Calculated properties

DFT (LDA) gives CdHgSe2 (R3m) (-3% biaxial strain in the (0001) plane, other dimensions held) a theoretical band gap Eg of 0.0 eV. HSE06@PBE gives Cd4SeTe3 (P3m1) (biaxially strained by -2% in the (0001) plane) a theoretical band gap Eg of 1.0 eV. DFT-PBEsol gives Pd5NiGe3 (Amm2) (uniaxial strain ∥ [010]: +1.2%) a theoretical band gap Eg of 0.0 eV. rev-vdW-DF2 predicts that YSc3Al4N8 (R-3m) has a theoretical band gap Eg of 0.7 eV. PBE0@PBE predicts that natrite (disodium carbonate) (biaxially strained by -0.75% in the (001) plane) has a theoretical band gap Eg of 6.5 eV. HSE06@PBE gives sodium indate (NaInO2) (R-3m) (at 10 gigapascals) a theoretical band gap Eg of 3.7 eV. Experiment gives NaInO2 (R-3m) at ambient pressure a band gap of 3.85 eV (powder, diffuse reflectance). HSEsol gives wurtzite zinc monoxide (P63mc) (uniaxial strain ∥ [0001]: -1.2%) a theoretical band gap Eg of 2.3 eV. In the lab, unstrained ZnO (P63mc) shows a band gap of 3.2 eV (bulk). DFT-PBEsol predicts that cubic gallium monophosphide has a theoretical band gap Eg of 1.5 eV. In experiments on it, the band gap is 2.25 eV (zincblende, indirect). PBE0@PBE predicts that ZnGeN2 (Pna21) (on the lattice of ZnSiN2) has a theoretical band gap Eg of 4.4 eV. Experiment gives unstrained ZnGeN2 (Pna21) a band gap of 3.4 eV (photoluminescence). GW (G0W0@PBE) gives H2Sb2HfO6 (P-3m1) (at 6 GPa) a theoretical band gap Eg of 4.1 eV. PBE0@PBE gives PbSnO2 (Pma2) (biaxially strained by +2% in the (001) plane) (remark: doubtful: the k-points may have missed a band edge, or a crossing of bands) a theoretical band gap Eg of 3.1 eV. HSE06@PBE gives BaLaGaO4 (I4mm) a theoretical band gap Eg of 4.8 eV. DFT-PBEsol predicts that Cs2ScInF6 (Fm-3m) has a theoretical band gap Eg of 4.1 eV. B3LYP predicts that β-cristobalite silicon(IV) oxide (Fd-3m) (under uniaxial strain of +2.4% in the [001] direction, other dimensions fixed) has a theoretical band gap Eg of 7.2 eV. As measured, unstrained SiO2 (phase not stated) has a band gap of 9.0 eV (300 K). rSCAN predicts that Ge3Si (P3m1) has a theoretical band gap Eg of 0.4 eV. PBE0@PBE predicts that MoOS (F-43m) (shear strain of +5.4% between the [001] and [110] directions) has a theoretical band gap Eg of 2.5 eV. DFT-PBEsol predicts that a sheet of BiAsS3 (on the lattice of BiSbS3) has a theoretical band gap Eg of 0.7 eV. DFT-r2SCAN predicts that HfSn2SiO8 (Pmmm) (biaxially strained by +1% in the (001) plane) has a theoretical band gap Eg of 2.2 eV. HSE06@PBE gives 3R-indium(II) selenide a theoretical band gap Eg of 0.9 eV. Experimentally, it has a band gap of 1.29 eV (γ). HSE06@PBE gives a 2D sheet of aluminium trichloride (AlCl3) (+2% in-plane biaxial strain) a theoretical band gap Eg of 6.8 eV. DFT-PBE gives LiAg2Ge (Fm-3m) (lattice fixed to that of LiAg2In) a theoretical band gap Eg of 0.0 eV. GLLB-SC predicts that Ge2As2Te5 (P-3m1) (+3% uniaxial strain along [11-20]) (remark: doubtful: the k-points may have missed a band edge, or a crossing of bands) has a theoretical band gap Eg of 0.5 eV. DFT (LDA) gives rock-salt VC (Fm-3m) (-1% biaxial strain in the (001) plane) a theoretical band gap Eg of 0.0 eV. In experiments on unstrained VC (NaCl type, Fm-3m), the band gap is 0 eV (a metal, no gap). MS2 predicts that Pb3Si2C3 (Amm2) has a theoretical band gap Eg of 0.0 eV.